We ran r2SCAN+U on CsFeBP2O8(OH) in P21/c, no. 14 and found that its largest sphere-integrated spin magnetic moment is 4.03 μ_B, its splitting between spin-up and spin-down bands averaged over the top 1 eV of filled states is 0.013 eV, its average spin splitting in the lowest 1 eV of unoccupied states is 0.001 eV and its energy of the lowest competing magnetic order relative to the lowest altermagnetic order is 0.2 meV per magnetic atom.

When Ca2Ir3 in Immm, no. 71 is calculated with r2SCAN, the largest sphere-integrated spin magnetic moment is 0.55 μ_B.

When Y5Tc2O12 in C2/m, no. 12 is calculated with r2SCAN, the largest sphere-integrated spin magnetic moment is 0.90 μ_B.

When Li4Y3PaTe8 in R-3m, no. 166 is calculated with r2SCAN+rVV10, the largest sphere-integrated spin magnetic moment is 1.34 μ_B.

When FeScO3 in P63/mmc, no. 194 is calculated with r2SCAN+U, the largest sphere-integrated spin magnetic moment is 3.81 μ_B. When FeScO3 (R3c) is measured, the ordered moment is 3.71 μB (for Fe, 5 K, neutron powder diffraction).

We ran r2SCAN+U on CuMg(SeO4)2 in P21/c, no. 14 and found that its largest sphere-integrated spin magnetic moment is 0.74 μ_B, its splitting between spin-up and spin-down bands averaged over the top 1 eV of filled states is 0.018 eV, its average spin splitting in the lowest 1 eV of unoccupied states is 0.003 eV and its energy of the lowest competing magnetic order relative to the lowest altermagnetic order is 0.0 meV per magnetic atom.

We ran r2SCAN on LiMnIrH6 in F-43m, no. 216 and found that its largest sphere-integrated spin magnetic moment is 4.25 μ_B.

We ran r2SCAN on Cr2CoPt8 in C2/m, no. 12 and found that its largest sphere-integrated spin magnetic moment is 2.99 μ_B.

We ran r2SCAN+U on Ba2Cu(AsO4)2 in C2/m and found that its largest sphere-integrated spin magnetic moment is 0.71 μ_B.

We ran r2SCAN on Sc5Al3 in I4/mmm and found that its largest sphere-integrated spin magnetic moment is 0.70 μ_B.

When AgTiWO6 in C2/c, no. 15 is calculated with r2SCAN, the largest sphere-integrated spin magnetic moment is 0.43 μ_B and the energy of the lowest competing magnetic order relative to the lowest altermagnetic order is -21 meV per magnetic atom.

We ran r2SCAN on Ba3Tc2O7 in I4/mmm, no. 139 and found that its largest sphere-integrated spin magnetic moment is 1.52 μ_B.

We ran r2SCAN on NbMn3Pt12 in P4/mmm and found that its largest sphere-integrated spin magnetic moment is 4.14 μ_B.

When ScCoAs in P-62m, no. 189 is calculated with r2SCAN, the largest sphere-integrated spin magnetic moment is 1.25 μ_B.

We ran r2SCAN+U on SrCoCmSbO6 in Cm, no. 8 and found that its largest sphere-integrated spin magnetic moment is 6.43 μ_B.

When LaHfGa in P4/nmm, no. 129 is calculated with r2SCAN, the largest sphere-integrated spin magnetic moment is 0.18 μ_B.